Computed values

HSE06 + SOC predicts that electrons in Zr2TeS3 (C2/m) has a highest power factor over relaxation time (with a coefficient of at least 100 microvolt per K, 300 K) of 15 ×10¹⁰ W/(m K² s).
r2SCAN+rVV10 gives HgAg2GeTe4 (No. 82) a volume of 31.7 Å³/atom.
HSE06 + SOC gives Y4N2Te2Se (No. 12) a undoped Seebeck coefficient (600 K) of 273 μV/K and a undoped Seebeck coefficient (900 K) of 182 μV/K.
DFT-r2SCAN gives wurtzite BeSe (P63mc) an electronic permittivity of 5.56, an ionic permittivity of 1.84, a refractive index of 2.36, a birefringence of 0.027, a reflectance below the gap of 0.164 and an electronic polarisability of 4.96 Å³ per formula unit. As measured, BeSe (F-43m) has an electronic permittivity of 6.1.